First-principles data

According to GGA-PBEsol, a Mg dopant on a Ga site (site 1 of 3) in AlGa3P3Sb (space group P3m1) (1 out of 12) has a cell parameter a of 3.942 Å, a c of 13.27 Å, an average distance from the impurity site to the 4 nearest atoms of 2.525 Å and a change in cell volume per atom of 0.570 %.
At the GGA-PBEsol level, GeSi2N4 (space group I-42d) shows a cell parameter a of 6.566 Å, a c of 6.655 Å, a crystal density of 4.279 g/cm^3, an average nearest-neighbor distance of 1.764 Å and an average distance d_avg from Ge to the 4 nearest atoms of 1.860 Å.
According to GGA-PBE, a Cd dopant on an In site (site 2 of 2) in AlGaInN3 (space group Cm) (1 out of 6) has a cell parameter a of 12.28 Å, a lattice constant b of 3.276 Å, a c of 7.880 Å, an average distance from the impurity site to the 4 nearest atoms of 2.208 Å and a change in cell volume per atom of 0.115 %.
At the r²SCAN level, a Sb dopant on a Ge site in GeSi7 (space group P3m1) (1 out of 4) shows a cell parameter a of 3.882 Å, a c of 12.66 Å, an average distance from the impurity site to the 4 nearest atoms of 2.558 Å and a change in cell volume per atom of 1.329 %.
According to GGA-PBE, SnSiO4 (space group I41/amd) has a cell parameter a of 6.569 Å and a c of 6.124 Å.
According to r²SCAN, O substituting for C (next to 2 Hf, 2 Nb and 2 Ta) in HfTaNb2C4 (space group Cmmm) (25% O) has a cell parameter a of 6.358 Å, a lattice constant b of 9.110 Å, a c of 3.180 Å, an average distance from the impurity site to the 6 nearest atoms of 2.358 Å and a change in cell volume per atom of 0.262 %.
At the GGA-PBEsol level, a F dopant on an O site (site 1 of 3) in Te2GeO6 (space group P21/c) (dopant: F, 8.33%) shows a cell parameter a of 5.243 Å, a lattice constant b of 7.314 Å and an average distance from the impurity site to the 2 nearest atoms of 2.222 Å.
At the GGA-PBEsol level, a Sn dopant on an Al site (site 1 of 3) in tetragonal Al3Zr (1 out of 30) shows a cell parameter a of 3.996 Å, a c of 17.25 Å, an average distance from the impurity site to the 12 nearest atoms of 2.937 Å and a change in cell volume per atom of 0.928 %.
According to GGA-PBEsol, Al7Ni (space group Fmmm) has a cell parameter a of 5.548 Å, a lattice constant b of 5.570 Å, a c of 15.48 Å, a crystal density of 3.437 g/cm^3, an average nearest-neighbor distance of 2.698 Å and an average distance d_avg from Ni to the 12 nearest atoms of 2.708 Å.
In the lab, Hf (P63/mmc) shows a = 3.195, c = 5.055 Å (hcp). According to GGA-PBEsol, alpha-Hf has a cell parameter a of 3.162 Å and a c of 4.996 Å.
According to GGA-PBEsol, ZrTiN2 (space group P-6m2) has a cell parameter a of 3.046 Å and a c of 5.252 Å.
At the GGA-PBEsol level, a S dopant on a Br site in K4Br3Cl (space group Im-3m) (1 out of 12) shows a cell parameter a of 7.762 Å, an average distance from the impurity site to the 8 nearest atoms of 3.327 Å and a change in cell volume per atom of -0.687 %.
In experiments on MoO2 (P42/mnm), a = 4.847, c = 2.814 Å (diffraction). In experiments on MoO2 (distorted rutile, P21/c), the density is 6.47 g/cm³. According to GGA-PBEsol, tetragonal MoO2 has a cell parameter a of 4.620 Å, a c of 3.162 Å, a crystal density of 6.296 g/cm^3, an average nearest-neighbor distance of 1.992 Å and a shortest interatomic distance of 1.992 Å.
At the PBE+D3(BJ) level, a Cl dopant on a S site in TaMoS2Se2 (space group P-6m2) (1 out of 8) shows a cell parameter a of 3.284 Å, a c of 12.41 Å, an average distance from the impurity site to the 3 nearest atoms of 2.561 Å and a change in cell volume per atom of 0.472 %.
At the GGA-PBE level, HgCdSSe (space group R3m) shows a cell parameter a of 4.314 Å and a c of 21.15 Å.
When HfTe5 (Cmcm) is measured, a = 3.964, b = 14.443, c = 13.684 Å (10 K, powder diffraction, on the paper's own axes) and the density is 6.858 g/cm³ (X-ray lattice constants). According to r2SCAN+D3(BJ), HfTe5 (space group Cmcm) has a cell parameter a of 3.992 Å, a lattice constant b of 14.72 Å, a c of 13.66 Å, a crystal density of 6.759 g/cm^3, an average nearest-neighbor distance of 2.882 Å and an average interlayer spacing of 7.359 Å.